* MgZnO2 (magnesium zinc oxide) (R-3m): PBE+D2 calculated energy gap 2.68 eV; vs experiment: Mg0.5Zn0.5O (alloy): band gap 4.5 eV (film, metastable solid solution)
* CdZn7S8 (P3m1): DFT (r2SCAN) low-frequency dielectric constant 8.7
* CSi3 (P-4m2): DFT (PBE) mean atomic volume 14.9 Å³ per atom
* Sc2PbSi (scandium lead silicide) (Pmn21): DFT (PBE) electronic density of states near the Fermi level (within about 0.2 eV) 0.586 states/eV per atom
* GdCo4B (gadolinium cobalt boride) (P6/mmm): PBE+U mean atomic volume 12.5 Å³ per atom
* CoNiSeTe, atomically thin sheet: DFT (PBE) ⟨dNN⟩ 2.387 Å, vertical distance between the top and bottom atoms 3.111 Å, length of lattice vector a 3.730 Å, b-axis lattice constant 3.748 Å, average Ni-site bond length (8 nearest neighbors) 2.539 Å
* RuIrCo (Imm2), -2.4% uniaxial strain along [001], other dimensions held: DFT (PBE) magnetic moment 0.25 μB per atom
* A15 Nb3Si (Pm-3n): DFT (PBE) electronic density of states near the Fermi level (within about 0.2 eV) 1.250 states/eV per atom
* Sc7InN8 (scandium indium nitride) (C2/m), (010) biaxial strain, ε = +1%: DFT (PBEsol) (remark: doubtful) electron effective mass m* 0.26 m₀
* InAlSb2 (indium aluminum antimonide) (P3m1), uniaxially strained by -1% along [11-20]: PET-OMAD-S (machine-learned potential) mean atomic volume 31.6 Å³ per atom
* CuGaCl4 (copper gallium chloride) (Cmmm), at 2 GPa: DFT (PBEsol) first-shell Cu bond distance (max.) 2.356 Å, (V − V0)/V0 -5.642 %
* alpha-CsCl (Pm-3m), (001) biaxial strain, ε = +1.5%: DFT (PBE) (remark: without LO-TO splitting) ω_max(Γ) 67 cm^-1; vs experiment: CsCl (Pm-3m): highest zone-centre phonon 101 cm⁻¹ (film, far-infrared transmission)
* GeSb2Te4, atomically thin sheet: DFT (PBEsol) (remark: doubtful) VBM depth below vacuum 5.11 eV
* BaTeF6 (Fdd2), uniaxially strained by +2% along [010]: HSE06@PBE calculated energy gap 7.18 eV
* Na3Sb (sodium antimonide) (Pmm2), at 4 GPa: LAK mean atomic volume 24.4 Å³ per atom; vs experiment: Na3Sb (P63/mmc) at ambient pressure: volume 29.48 Å³/atom (diffraction)
* Sr2NCl (R-3m), -4.5% biaxial strain in the (0001) plane: HSE06@PBE calculated lowest direct bandgap 3.029 eV
* Cd3SSeTe (P3m1): PW91 G_VRH 13.13 GPa, isotropic Young's modulus in the Voigt–Reuss–Hill (VRH) scheme 35.98 GPa, C11 66.28 GPa, C12 38.52 GPa, C13 33.49 GPa, C33 74.07 GPa
* GeP2Se4 (I-4m2): MACE-MPA-0 (machine-learned potential) mean atomic volume 21.8 Å³ per atom
* InScSi2O7 (C2), at 6 GPa: SevenNet-0 (machine-learned potential) mean atomic volume 11.7 Å³ per atom
* zinc-blende ZrC (F-43m): DFT (PBE) G_VRH 36.91 GPa, isotropic Young's modulus in the Voigt–Reuss–Hill (VRH) scheme 102.2 GPa, C11 175.2 GPa, C12 132.6 GPa, C44 53.34 GPa; vs experiment: ZrC (B1, Fm-3m): Young's modulus 400 GPa; ZrC (Fm-3m): shear modulus 163.5 GPa (isotropic average)
* ReNbS3Se (P3m1): PBE+D3(BJ) D_calc 6.805 g cm⁻³, ⟨dNN⟩ 2.445 Å, length of lattice vector a 3.292 Å, unit-cell parameter c 11.81 Å, average Re-site bond length (6 nearest neighbors) 2.397 Å
* S (P3121): DFT (PBE) (remark: doubtful: it relaxed to a cell whose proportions differ from the given one's by over 8%) electron effective mass m* 1.03 m₀
* Bi2Ga2Al2Se9 (bismuth gallium aluminum selenide) (Pbam): MACE-MPA-0 (machine-learned potential) E_form -0.48 eV per atom
* CuAlSiSe4 (I-4), +1.5% biaxial strain in the (001) plane: DFT-LDA mean atomic volume 22.3 Å³ per atom